CaHf2Ir2 (Fmmm) / MS1 / cell volume per atom: 21.6 Å^3/atom
Ge (Cmcm, #63) / PET-OMat-S (machine-learned potential) / cell volume per atom: 25.9 Å^3/atom [measured: Ge (Fd-3m): volume = 22.63 Å³/atom (298 K, diffraction)]
BaClBr (P4/nmm) / r²SCAN / cell volume per atom: 35.6 Å^3/atom
Ag2InGaSe2Te2 (C2), +1% biaxial strain in the (001) plane / PET-OMAD-S+D3(BJ) (machine-learned potential) / cell volume per atom: 27.7 Å^3/atom
KLaTi₂O₆ (potassium lanthanum titanium oxide) (Imm2, #44) / PBEsol+U / cell volume per atom: 12.0 Å^3/atom
ordered Sn₀.₃Si₀.₇ (I4̄m2, #119), under biaxial strain of -1.5% in the (001) plane / GGA-PBEsol / cell volume per atom: 23.4 Å^3/atom
SeO₂ (Pmc2₁, #26) / rVV10 / cell volume per atom: 14.7 Å^3/atom [measured: SeO2 (P42/mbc): volume = 14.58 Å³/atom (139 K, diffraction)]
intermetallic BaLa₂YRu (P4/mmm, #123) / TM / cell volume per atom: 35.6 Å^3/atom